Computed values

Q: What does HSE06 give for VCdCu$_2$S$_2$Se$_2$ (Fmm2) (using the Cu$_2$CdSnS$_2$Se$_2$ cell parameters) (remark: doubtful)?
A: The computed band gap is 0.49 eV.

Q: What does r2SCAN give for Co$_8$Pd (I4/mmm)?
A: The total magnetic moment per atom is 1.69 μB per atom.

Q: What does BEEF-vdW give for PbLu$_2$I$_2$ (R$\bar{3}$m) (ε$_{biax}$ = -1.5% in the (0001) plane)?
A: The average volume per atom is 36.3 Å3/atom.

Task: estimate the MACE-MPA-0 (machine-learned potential) result for Sr2ZrSnO6 (C2/m).
Answer: average volume per atom 14.0 Å3/atom

Task: estimate the r2SCAN result for V$_4$MoSc (F$\bar{4}$3m).
Answer: computed band gap 0.00 eV

Task: estimate the SevenNet-0 (machine-learned potential) result for MoCr$_3$Nb$_2$ (R$\bar{3}$m).
Answer: Voigt–Reuss–Hill shear modulus 37.61 GPa, E$_{Hill}$ 106.4 GPa, highest phonon frequency at q = 0 for the cell used in the calculation 282.4 cm^-1, mixing energy relative to NbCr$_2$ and NbMo$_2$ in the Fd$\bar{3}$m structure 2.466 meV/atom, Poisson's ratio (Voigt–Reuss–Hill average) 0.415 and speed of sound (longitudinal, polycrystalline) 5.613 km/s

Task: estimate the PBEsol result for Ga$_6$Sb$_3$Se$_2$S (C2/m).
Answer: electronic DOS in a window of about ±0.4 eV centered on the Fermi energy 0.379 states/eV per atom and highest phonon frequency at q = 0 for the cell used in the calculation 174.6 cm^-1

Task: estimate the r2SCAN result for AuTa$_4$ (I4/m) (ε$_{biax}$ = +2% in the (110) plane).
Answer: average volume per atom 18.2 Å3/atom

Task: estimate the HSE06 result for AlRuSr$_2$O$_6$ (Fm$\bar{3}$m) (ε$_{biax}$ = +1.5% in the (001) plane) (remark: not the ground state).
Answer: minimum optical phonon frequency ω$_{min}$ at the Γ point (imaginary modes negative) -34.15 cm^-1

Q: What does HSE06 give for Nb$_4$SiCN$_2$ (Pmm2)?
A: The formation energy from the elements is -0.47 eV/atom.

Task: estimate the HSE06 result for PdTiSi (P6$_3$mc).
Answer: second-order elastic constant C$_{33}$ 198.6 GPa, second-order elastic constant C$_{44}$ 77.58 GPa, Poisson's ratio (Voigt–Reuss–Hill average) 0.305, speed of sound (longitudinal, polycrystalline) 6.239 km/s, v$_t$ (polycrystal) 3.303 km/s and Debye temperature from elastic wave velocities 445.2 K

Q: What does HSE03 give for Ni3Sn-type InTi$_3$?
A: The average volume per atom is 17.9 Å3/atom.

Q: What does GW (G₀W₀@HSE06) give for chalcopyrite CdGeAs$_2$ (at 2 GPa)?
A: The computed band gap is 0.85 eV.
In experiments on CdGeAs2 (chalcopyrite, I-42d) at ambient pressure, the band gap is 0.55 eV.

Task: estimate the r2SCAN result for InAg$_2$Ba$_2$ (Immm).
Answer: electron-phonon coupling strength λ 0.505 and electron MFP at room temperature 3.966 nm

Task: estimate the SCAN0 result for KHS (I4/m).
Answer: average volume per atom 20.2 Å3/atom

Q: What does HSE06 give for NbYO$_4$ (I4$_1$/amd)?
A: The computed smallest direct gap is 5.687 eV.
Measurements on NbYO4 (C2/c) find an optical gap of 4.4 eV (luminescence excitation spectrum).

Task: estimate the SCAN+rVV10 result for Al$_3$GaAs$_2$Sb$_2$ (P$\bar{4}$m2).
Answer: computed smallest direct gap 1.045 eV

Q: What does LDA give for GaNbO4 (I-4) (-1% uniaxial strain along [110])?
A: The average volume per atom is 24.8 Å3/atom.
Measurements on unstrained GaNbO4 (C2) find a volume of 12.59 Å³/atom (diffraction).

Task: estimate the HSE06 result for NbMg$_5$O$_6$ (C2/m) (remark: doubtful: a missing or small moment may come from starting with too little spin, or none).
Answer: average volume per atom 9.8 Å3/atom

Task: estimate the r²SCAN+rVV10 result for SnTiZrS$_6$ (P3m1) (ε_[11$\bar{2}$0] = -2%, uniaxial).
Answer: computed smallest direct gap 0.691 eV

Q: What does WC give for LuIn2GaO6 (P-6m2) (remark: doubtful: it includes the strain energy of another functional's geometry)?
A: The formation energy from the elements is -2.09 eV/atom.

Task: estimate the PBEsol result for B3GaN4 (P3m1) (remark: doubtful).
Answer: electron effective mass m* 1.36 mₑ

Q: What does r²SCAN+rVV10 give for β-BeO?
A: The formation energy from the elements is -3.01 eV/atom.
As measured, BeO (P63mc) has a formation enthalpy of -143.1 kcal/mol, or -3.103 eV/atom (298 K).

Q: What does HSE06 give for MnRhPtGa (F-43m)?
A: The average volume per atom is 14.3 Å3/atom.